Calculated properties

- HfTaFe4 (F-43m), Zn substituting for Fe, 1 in 16: r²SCAN lattice parameter a 6.943 Å, mean dopant-site bond length (CN = 6) 2.500 Å, volume change per atom 0.462 %
- hexagonal AgIn3Rh2Y3 (P-62m): r2SCAN+rVV10 N(E) within ~0.4 eV of E_F 0.560 states/eV per atom
- trigonal SeTe3Zn4 (P3m1): GGA-PBEsol Voigt–Reuss–Hill shear modulus 24.24 GPa, E_VRH 63.06 GPa, c11 86.89 GPa, c12 38.99 GPa
- SrCaY4S8 (R3m): B1WC computed maximum bandgap in the neighbourhood of the Fermi energy 3.468 eV, computed occupied-unoccupied gap 3.468 eV
- SrMg2YAu4 (R-3m), neutral Mg vacancy, 32-atom cell, from the pure elements: OFR2 (remark: doubtful: it includes the strain energy of another functional's geometry) E_form 1.43 eV
- orthorhombic Ga3La4Ni (Pmm2), La_Ni×, 32-atom supercell: PBEsol+DMFT largest lasting magnetic moment of any d shell in the paramagnetic regime 0.064 μ_B, largest instantaneous d-shell moment m_inst 1.022 μ_B
- monoclinic Cd4S3Te (Cm), Cl_Te, 1 of 4 replaced: r²SCAN computed maximum bandgap in the neighbourhood of the Fermi energy 0.586 eV, computed occupied-unoccupied gap 0.000 eV
- Bi2I2STe, S_Te× in a sheet, 36-atom supercell: MS-B86bl (remark: doubtful) ionisation energy 6.12 eV
- MgScAu2Si2 (P-6m2), (11-20) surface, 6.3 Å film: HSE06 computed band gap 0.00 eV
- BaPd2InGe (P4/nmm): HSEsol computed band gap 0.00 eV
- triclinic CsHP (P1), Ba_Cs (10-fold site), 1 of 12 replaced: HSE06 ΔE_sub 0.25 eV
- H2MnAsO5 (C2/c), neutral As vacancy, 36-atom cell: PBEsol+SOC (remark: not the ground state) total spin moment m_s of the cell 10.99 μ_B, largest atomic spin magnetic moment 3.008 μ_B, largest magnitude of the atomic orbital moment μ_L 0.033 μ_B
- MgVO3 (Cmcm), (010) surface, 20.3 Å film: r²SCAN ionisation energy 5.22 eV
- orthorhombic Ag3AsS4 (silver thioarsenate) (Pmn21): r²SCAN mean atomic volume 22.5 Å³/atom [expt.: volume = 22.33 Å³/atom (diffraction)]
- orthorhombic AlGa2P3 (C222): HSE06 mean atomic volume 20.4 Å³/atom
- rhombohedral C4Nb2TiW(11-20) surface (R3m), 4.6 Å thin film: GGA-PBEsol surface energy per unit area 3.44 J/m²
- rhombohedral Co2Ni2Pt (R-3m): PET-OMat-S (machine-learned potential) (remark: without LO-TO splitting) highest phonon wavenumber at q = 0 (without LO–TO splitting) 283 cm-1
- orthorhombic AlAuTa2 (Immm): r2SCAN+D3(BJ)-ATM N(E) within ~0.4 eV of E_F 0.546 states/eV per atom
- trigonal BaO6RhTe(11-20) surface (P312), 7.8 Å thin film: GGA-PBEsol E_vac − E_F 5.28 eV
- monoclinic KNO2 (potassium nitrite) (P21/c), (001) face, 13.4 Å thin film: r²SCAN ionisation energy 5.40 eV
- Co3Ni2 (R-3m), (11-20) surface, 6.1 Å film: r²SCAN surface energy per unit area 2.55 J/m²
- ScPt5P (P4/mmm), neutral Pt-on-Sc antisite, 28-atom cell, from the pure elements: HSE06 (remark: doubtful: it includes the strain energy of another functional's geometry) E_form 5.76 eV
- tetragonal Ni2P2U (I4/mmm), Ni_P×, 25-atom supercell: GGA-PBEsol mean outward relaxation of the nearest neighbours around the defect -0.008 Å, largest host-atom relaxation distance 0.079 Å
- MgMn2Cl6 (C2/m): LDA (remark: not the ground state) net spin moment 1.11 μB/atom